DFT results

GaBAs2 in R3m, rhombohedral, at 7.5 GPa by r2SCAN meta-GGA (remark: without LO-TO splitting) => highest Γ-point phonon frequency 686 1/cm
MoIr3 in P63/mmc, -0.75% biaxial strain in the (0001) plane by DFT (PBEsol) (remark: without LO-TO splitting) => highest Γ-point phonon frequency 223 1/cm
CaMgBiBr in R-3m, rhombohedral, on the lattice of CaMgBiI by rVV10 (remark: without LO-TO splitting) => highest Γ-point phonon frequency 228 1/cm
In2Ga4NP4As in P1, triclinic, -1% biaxial strain in the (100) plane by DFT (PBEsol) (remark: without LO-TO splitting) => highest Γ-point phonon frequency 548 1/cm
Ca4AuCu in I422, tetragonal by SevenNet-0 (machine-learned potential) (remark: without LO-TO splitting) => highest Γ-point phonon frequency 159 1/cm
Hg2Zn2SeTe3 in P-4m2, tetragonal by BEEF-vdW (remark: without LO-TO splitting) => highest Γ-point phonon frequency 174 1/cm
Fe3Al2Ge in P-3m1 by DFT (PBEsol) (remark: without LO-TO splitting) => highest Γ-point phonon frequency 384 1/cm
Mg2SnGeAs4 in I-4 by DFT (PBEsol) (remark: without LO-TO splitting) => highest Γ-point phonon frequency 291 1/cm
Ba2LaSbO6 in Fm-3m, on the lattice of Ba2HoSbO6 by HSE06 hybrid DFT (remark: without LO-TO splitting) => highest Γ-point phonon frequency 856 1/cm
MgCdHg4Te6 in P3m1, trigonal by PET-OMat-S (machine-learned potential) (remark: without LO-TO splitting) => highest Γ-point phonon frequency 245 1/cm
InPO4 in I-4, tetragonal by DFT (PBEsol) (remark: without LO-TO splitting) => highest Γ-point phonon frequency 1012 1/cm
HgGa2S2Se2 in C2, monoclinic by r2SCAN meta-GGA (remark: without LO-TO splitting) => highest Γ-point phonon frequency 346 1/cm
VCo2 in Immm, orthorhombic, on the lattice of WCo2 by DFT (PBEsol) (remark: without LO-TO splitting) => highest Γ-point phonon frequency 229 1/cm
InAl4As3Bi2 in Imm2, orthorhombic by PET-OMAD-S (machine-learned potential) (remark: without LO-TO splitting) => highest Γ-point phonon frequency 340 1/cm
anatase TiO2 in I41/amd, +4.5% shear strain between [001] and [100] by DFT (PBEsol) (remark: without LO-TO splitting) => highest Γ-point phonon frequency 622 1/cm; vs lab value: unstrained TiO2 (anatase, I41/amd): highest zone-centre phonon = 639 cm⁻¹ (powder, Raman)
SrLa2S2F4 in I4/mmm, tetragonal by HSE06 hybrid DFT (remark: without LO-TO splitting) => highest Γ-point phonon frequency 378 1/cm